Calculated properties

| compound | space group | case | theory | remark | E_vac − E_VBM [eV] | measured |
|---|---|---|---|---|---|---|
| ordered Sn₀.₂₅Si₀.₂₅Ge₀.₅(110) | I-42d, #122 | hydrogen-terminated film, 8.4 Å thick | DFT-r2SCAN | - | 4.67 | - |
| cubic indium monophosphide(110) | F-43m, #216 | t_film = 12.6 Å | DFT-PBE | - | 5.19 | ionisation energy = 5.69 eV ((110) face, photoelectric threshold) |
| Ag₃PS₄ (silver orthothiophosphate) | Pmn2₁, #31 | (100)-oriented surface, t_film = 15.1 Å | DFT-PBE | - | 5.60 | - |
| In2S3 | R-3m | sheet, 3 layers | r2SCAN+D4 | - | 7.01 | - |
| BiSb₃Se₃Te₃ | Cm, #8 | ultrathin sheet, 1-layer | PBE+D3(BJ) | doubtful | 5.47 | - |
| ferroelectric orthorhombic zirconium(IV) oxide(010) | - | t_film = 10.2 Å | DFT-r2SCAN | - | 7.33 | - |
| SnTiO4 | I41md | (110) surface, 9.5 Å film | SCAN | - | 8.19 | - |
| CrSiTeS₂ | - | ultrathin sheet | WC | not the ground state | 5.54 | - |
| anti-PbCl2-type dicesium selenide(001) | - | t_film = 5.3 Å | DFT-PBEsol | - | 2.32 | - |
| GaBP2 | P3m1 | (11-20) surface, 3.5 Å film | DFT-HSE06 | - | 6.05 | - |
| NaO3Br | P213 | (001) surface, 6.7 Å film | DFT-PBE | - | 6.46 | - |
| MoSeTe | - | ultrathin sheet | DFT-HSE06 | doubtful | 5.92 | - |
| K₂PdCl₆ (dipotassium hexachloropalladate) | Fm-3m, #225 | (111)-oriented surface, t_film = 5.7 Å | DFT-PBE | - | 6.87 | - |
| SiS₂ (silicon(IV) sulfide) | P2₁/c, #14 | ultrathin sheet, 1-layer | SCAN | - | 6.78 | - |
| InTe | C2/m | (010) surface, 8.8 Å film | DFT-PBEsol | - | 5.00 | - |
| GaN (gallium mononitride) | - | film with its surfaces parallel to the (10-10) planes, ~14 Å thick, outermost Ga replaced by Al | HSE06@PBE | - | 6.32 | - |